First-principles data

With DFT-r2SCAN, we obtain for H$_{5}$Li$_{4}$Ru (112) in #87 a work function of 2.64 eV.
With DFT-r2SCAN, we obtain for Cu$_{7}$Ni in #225 a bulk modulus of 172 GPa.
Calculations on BF$_{5}$Mg in #15 with a learned potential, Reuss's bound at 300 K, on a structure that the potential relaxed and DFT didn't yield a Reuss bulk modulus at 300 K by a learned potential of 18.3 GPa.
Calculations on C$_{2}$V$_{5}$ in #15 with DFT-r2SCAN yield a bulk modulus of 264 GPa.
Calculations on Ir$_{5}$Sn$_{7}$ in #107 with DFT-r2SCAN yield a bulk modulus of 156 GPa.
Calculations on Ga$_{5}$V$_{2}$ in #127 with revTPSS yield a density of 7.21 g/cm³ and a states at Fermi level of 0.54 per eV per atom.
With the relaxation of a second structure type (r2SCAN+rVV10), we obtain for AsBeRb in #194 a theoretical functional's gap in the half-Heusler form of 0.68 eV.
Calculations on Pd15PtCd4 in P4/mmm with DFT-r2SCAN (remark: the magnetic order is undecided) yield a largest atomic moment of 0.31 μB, a magnetisation of 0.06 T, a size of the spin polarisation at Fermi level of 19 % and a lead of parallel spins over the best other order of 0.0 meV per magnetic atom.
With DFT-r2SCAN, we obtain for Al$_{2}$S$_{2}$Te in #9 an energy of formation of -0.96 eV per atom.
With G₀W₀@r2SCAN (with r2SCAN's spin-orbit coupling added), we obtain for Ga$_{2}$MgN$_{4}$Si in #31 a theoretical least direct gap by G0W0 with spin-orbit coupling of 5.01 eV and a theoretical excess of the least direct gap over the band gap by G0W0 with spin-orbit coupling of 0.08 eV.
Calculations on O$_{5}$Rb$_{2}$Se$_{2}$ in #1 with DFT-r2SCAN yield a density of 3.57 g/cm³, an energy above competing phases of -10 meV/atom and a cohesive energy of 3.64 eV/atom.
With AFQMC on the volume (with the RPA's size correction), we obtain for InSe$_{2}$Y in #166 a bulk modulus by AFQMC of 45.6 GPa, a volume by AFQMC of 28.05 Å³ per atom and a correction by AFQMC to the volume of 0.1 %.
Calculations on Zn5Se4S in R3m with r2SCAN+rVV10 yield a shear modulus of 31 GPa and a Young's modulus of 80.4 GPa.
With DFT-r2SCAN, we obtain for Al2Si2O7 in C2/c an electronic permittivity by r2SCAN of 2.71.
Calculations on C$_{3}$Nb$_{2}$Ti in #12 with DFT-r2SCAN yield a volume of 10.9 Å³ per atom.
As measured, Li2O (Fm-3m) has a band gap of 8.0 eV. With DD-r2SCANH, we obtain for Li$_{2}$O in #225 a theoretical band gap of 8.83 eV.